Computed values

We ran DFT-HSE06 on RbSmO2 [R-3m] (remark: 4f levels left out) and found that its calculated minimum vertical gap between the valence and conduction bands is 5.02 eV. When Pd4Tb8CaBa3O20 [I4, No. 79] is calculated with DFT-r2SCAN, the average volume per atom is 13.9 Å3/atom. We ran DFT-HSE06 on Sn2Tl2S3 [C2/c, No. 15] and found that its calculated minimum vertical gap between the valence and conduction bands is 1.32 eV. We ran DFT-r2SCAN on Pb2Na2S3 [I213, No. 199] and found that its calculated VBM–CBM gap is 1.66 eV. When the (110) surface of Ac2NiCu [Fm-3m] (no spin) is calculated with DFT-r2SCAN, the work function Φ is 2.65 eV. We ran DFT-r2SCAN on CoAl3O6 [R3] and found that its net magnetic moment μ is 0.00 μB per atom. We ran DFT-r2SCAN on Ba3Gd4O9 [R3] and found that its E_form is -3.36 eV atom⁻¹. We ran VASP (PBEsol with hybrid band edges) on ZnTe with 20% CdTe, doped with 10^17 cm⁻³ Li, grown at 750 °C with anion share 0.65 (remark: in holes, at the solubility limit) and found that its log10 of the doping limit in cm⁻³ is 17.49. When the (103) surface plane of Cu2LaGe2 [I4/mmm, No. 139] is calculated with r²SCAN+rVV10, the work function Φ is 3.95 eV. When Zn-doped GaAs (10^18.7 cm⁻³) grown at 800 °C with an anion share of 0.3 is calculated with HSE (33% exact exchange) defect energies with PBEsol corrections in mass action, the log10 of the free hole concentration p in cm⁻³ is 18.70. Experimentally, AlOCl (Pmmn) has a volume of 16.71 Å³/atom (diffraction). When AlOCl [Pmmn, No. 59] is calculated with r²SCAN+rVV10, the average volume per atom is 14.7 Å3/atom. We ran r²SCAN+U+rVV10 on CrOF [P21/m] and found that its E_exf (no vdW term) is 3.6 meV/Å^2. When BiNaCl6 [R-3, No. 148] is calculated with vdW-DF3-opt2, the net magnetic moment μ is 0.00 μB per atom. When IrSr2I2 [P-3m1, No. 164] is calculated with rev-vdW-DF2, the D_calc is 5.54 g/cm³ and the density of states at the Fermi level is 0.539 per eV per atom. We ran r²SCAN+rVV10 on the (100) surface plane of TaCsN2 [I-42d, No. 122] and found that its E_vac − E_VBM is 3.07 eV. We ran r²SCAN+rVV10 on BeCuTlSe2 [Cccm, No. 66] and found that its E_form is -0.52 eV atom⁻¹. When Si: silicon with 2 O added, structure 278ebb is calculated with our DFT code (PBEsol), the energy relative to the initial configuration is -0.39 eV. We ran band alignment (HSE06, as a correction to r²SCAN+rVV10) on the (10-14) surface plane of geikielite (TiMgO3) (against: Si) and found that its ΔEc vs Si (HSE06) is 1.24 eV, its HSE06 hole injection barrier from silicon is 2.95 eV and its minimum band offset relative to silicon (HSE06) is 1.24 eV. When a hole polaron in rutile-type SnO2 strained by +0.7% and 0% is calculated with our DFT code (PBEsol+U), the EST is 1.04 eV, the activation energy for hopping is 0.488 eV and the optical trap depth is 2.52 eV. We ran DFT-r2SCAN on NaLiB4O7 [Fdd2] and found that its E_form is -2.57 eV atom⁻¹. We ran PBE surface energies in the Wulff construction on AgMg (B2) at magnesium richness 0 and found that its proportion of {100} facets is 2.45 % and its dominant-facet area fraction is 54.1 %. We ran RPBE on the (11-21) surface of LuAgPb [P-62m] and found that its RPBE energy barrier for NH3 dissociation from the molecularly adsorbed state is 0.97 eV, its RPBE energy barrier for dissociative chemisorption of NH3(g) is 0.00 eV, its E_ads(dissociated NH3, adjacent fragments, RPBE) is -2.02 eV, its transition-state energy ETS for dissociative adsorption of NH3 with the RPBE functional is -0.01 eV and its ΔE_ads of undissociated NH3 at the RPBE level is -0.99 eV. When anion-initiated GaIn3PAs3 on Ga2AsSb under −1% strain is calculated with VASP (LAK) (remark: positive if it keeps its carrier in the second material), the offset between the valence band maxima is 0.472 eV and the conduction-band discontinuity ΔEC is -0.0356 eV. We ran DFT-r2SCAN on InScO3 [R-3, No. 148] and found that its calculated minimum vertical gap between the valence and conduction bands is 4.09 eV.